Computed values

tetragonal Mn4AuZn3 (#123), +0.5% strain applied along the [100] axis by MACE-MPA-0 (machine-learned potential) => average volume per atom 14.6 Å3/atom
cubic Cs4ZnCl6 (#229) by PBE0@PBE => calculated Eg 6.03 eV
tetragonal CoPdPt (#107) by LAK => magnetization M 0.89 μB/atom
monoclinic NaLiAs2Se4 (#8) by mBJ => me* 0.12 m0
In3PAs2 (Imm2) by PET-OMAD-S (machine-learned potential) => bulk modulus 56 GPa
Zr2InC MAX phase, +1% (0001) biaxial strain by DFT (r2SCAN) => cell parameter a 3.395 angstrom, cell length c 14.97 angstrom, crystal density 6.874 g/cm3, mean NN distance 2.532 angstrom, shortest center-to-vertex distance in the In coordination polyhedron 3.187 angstrom, first-shell In bond distance (max.) 3.395 angstrom [measured: unstrained Zr2InC (P63/mmc): a = 3.349 Å (powder, X-ray diffraction), density = 7.1 g/cm³]
orthorhombic SnAsGe2 (#25) by DFT (PBEsol) => formation energy from the elements 0.13 eV per atom
cubic Cu (#225), under 12 GPa pressure by DFT (LDA) => mean density of states in a window of roughly ±0.2 eV centred on EF 0.277 states/eV per atom, mean magnitude of the group velocity on the Fermi surface 11.36 10⁵ m/s, unscreened plasma energy averaged over polarisation directions 9.549 eV, (ρλ)_avg over directions 6.164 10⁻¹⁶ Ω m² [measured: Cu (Fm-3m) at ambient pressure: plasma energy = 8.8 eV (Drude fit to optical data)]
L12 ScPd3 (Pm-3m) by DFT (PBE) => average volume per atom 16.1 Å3/atom [measured: volume = 15.50 Å³/atom (diffraction)]
orthorhombic SiSn (#69) by GFN1-xTB (tight binding) (remark: doubtful: it relaxed to a cell whose proportions differ from the given one's by over 8%) => lowest zone-centre optic mode frequency (negative when imaginary) -47.94 1/cm
cubic V6PtSi (#200) by DFT (PBE) => cell parameter a 4.761 angstrom, crystal density 8.137 g/cm3, mean NN distance 2.422 angstrom
tetragonal CaLaNi2O5 (#123) by DFT (r2SCAN) => magnetization M 0.00 μB/atom
monoclinic ZrTiSi2 (#11) by BLYP (remark: doubtful: it includes the strain energy of another functional's geometry) => formation energy from the elements -0.57 eV per atom
orthorhombic WMo3Se8 (#25), -0.75% (010) biaxial strain by r2SCAN+rVV10 => directionally averaged hole effective mass (harmonic mean) 0.955 m0
Mg4CdHgO6 (P2/m) by DFT (LDA) (remark: doubtful) => directionally averaged hole effective mass (harmonic mean) 1.042 m0
BaSrAl2As2 (Pm) by MACE-MPA-0 (machine-learned potential) => VRH shear modulus G 19.90 GPa, isotropic Young's modulus in the Voigt–Reuss–Hill (VRH) scheme 51.75 GPa